First-principles data

Na2SO [P31m] by GGA-PBE → theoretical minimum vertical band gap 1.554 eV
SiC [P3m1] by GGA-PBEsol → enthalpy of formation -0.25 eV per atom; vs expt.: SiC (phase not stated): formation enthalpy = -15.2 kcal/mol
orthorhombic SiSe2 [Ibam], -1.5% equibiaxial strain in (100) by PBEsol+D3(BJ) → electron effective mass m* 0.66 mₑ
MgZn5S3Se3 [P3m1] by GGA-PBE → theoretical minimum vertical band gap 1.622 eV
rhodium cobalt arsenide RhCoAs [Pnma] by r²SCAN → D(E) averaged from about 0.4 eV below to about 0.4 eV above E_F 0.618 states/eV per atom, spin polarization near the Fermi level -48.31 %, highest spin moment of any atom 0.857 μB
intermetallic Fe6CoPt [P4/mmm], +1.6% equibiaxial strain in (100) by GGA-PBEsol → volume 12.0 Å³ per atom
WMoO6 [Imma] by r²SCAN → a 7.487 Å, lattice constant b 7.487 Å, length of lattice vector c 8.039 Å, density 5.539 g/cm3, average distance from each atom to its closest neighbor 1.812 Å, distance from molybdenum to the closest atom in its first coordination shell 1.719 Å
GdAuAs2 [Cmce] by PBE+U → net magnetization 0.00 μ_B/atom
ordered Cd0.5Hg0.5ZrS3 [R32] by GGA-PBEsol → theoretical minimum vertical band gap 1.165 eV
rock-salt LaN [Fm-3m] by AM05 → bulk modulus B_0 128 GPa; vs expt.: bulk modulus = 135.5 GPa (powder, high-pressure XRD)
MgCd3S2Se2 [Amm2], +1.2% biaxial strain in the (010) plane by revPBE+D3(BJ) → electron effective mass m* 0.14 mₑ
BiRuO3 [R3c], at 5 GPa by CHGNet 0.3.0 (machine-learned potential) → volume 12.3 Å³ per atom